First-principles data

We ran GGA-PBE on CaO6V2 (space group No. 12) (under 1.5 GPa) and found that its d_max from Ca to its first coordination shell is 2.360 angstrom and its (V − V_0)/V_0 is -8.603 %. When B2 CoFe is calculated with r²SCAN, the average volume per atom is 11.4 Å³/atom. Measurements on CoFe (Pm-3m) find a volume of 11.66 Å³/atom (diffraction). We ran PET-OMat-S (machine-learned potential) on ordered Mg1.5Zn0.5SnO4 (space group No. 166) (uniaxial strain ε = +0.8% along [0001]) and found that its elastic strain energy is 0.493 meV atom⁻¹ and its uniaxial normal stress (compression negative) is 1.756 GPa. We ran GGA-PBEsol on BaAl2B2O7 (space group R32) (+3% biaxial strain in the (0001) plane, other dimensions held) and found that its mean nearest-neighbor separation is 1.589 angstrom, its minimum first-shell distance around O is 1.388 angstrom and its d_max from O to its first coordination shell is 1.701 angstrom. When Be15Co8Ti6 (space group No. 225) is calculated with GGA-PBE, the heat of formation is -0.33 eV atom⁻¹. When MoN (space group No. 187) (same cell size and shape as TaN) is calculated with GGA-PBE, the density of states at the Fermi level is 0.590 states/eV per atom and the ⟨v_F⟩ is 5.899 10⁵ m/s. When HfMoSi4 (space group Cmme) is calculated with r²SCAN, the average volume per atom is 14.7 Å³/atom. When R-Nb2O5 (space group No. 12) is calculated with GGA-PBEsol, the D_calc is 4.561 g/cc, the mean nearest-neighbor separation is 1.842 angstrom, the a is 12.79 angstrom, the unit cell dimension b is 3.809 angstrom, the c is 3.972 angstrom and the angle β between the conventional lattice vectors a and c is 90.74 °. Experimentally, Nb2O5 (phase not stated) has a density of 4.548 g/cm³ (293 K). When NiSe (space group No. 225) (under 3 GPa) is calculated with GGA-PBEsol, the DOS within ~0.2 eV of E_F is 0.700 states/eV per atom, the ⟨v_F⟩ is 7.213 10⁵ m/s, the G_Hill is 39.42 GPa, the Young's modulus (Voigt–Reuss–Hill average) is 108.5 GPa, the single-crystal elastic constant C11 is 291.7 GPa and the single-crystal elastic constant C12 is 74.42 GPa. We ran rVV10 on Br3OPa (space group No. 12) and found that its average volume per atom is 29.0 Å³/atom. Experiment gives it a volume of 27.98 Å³/atom (diffraction). When cubic Li2S ((001) biaxial strain, ε = +2%) is calculated with GGA-PBEsol, the D_calc is 1.637 g/cc, the mean nearest-neighbor separation is 2.474 angstrom, the minimum first-shell distance around S is 2.474 angstrom, the d_max from S to its first coordination shell is 2.474 angstrom and the strain along the (001) plane normal is -0.901 %. When unstrained Li2S (Fm-3m) is measured, the density is 1.66 g/cm³ (given as specific gravity). We ran PET-OMat-S (machine-learned potential) on ordered Na0.5Li0.5NbO3 (space group No. 146) (shear strain of +0.75% between the [0001] and [11-20] directions) and found that its elastic strain energy is 0.075 meV atom⁻¹ and its shear component of the stress tensor is 0.232 GPa. When AuI6InK2 (space group No. 123) is calculated with r²SCAN (remark: doubtful), the DOS within ~0.2 eV of E_F is 0.102 states/eV per atom. When ordered W0.75Mo0.25S1.5Te0.5 (space group No. 6) is calculated with PBE0@PBE, the computed E_g^dir is 2.510 eV. We ran GGA-PBEsol on Fe7Pt8Ni (space group Cmmm) (-2% biaxial strain in the (001) plane) and found that its total magnetic moment per atom is 1.44 μB/atom. We ran PBEsol+D3(BJ) on vacancy-ordered double perovskite Cl6Cs2Sn (uniaxial strain ε = +2.4% along [001]) and found that its m_e* is 0.56 m_e.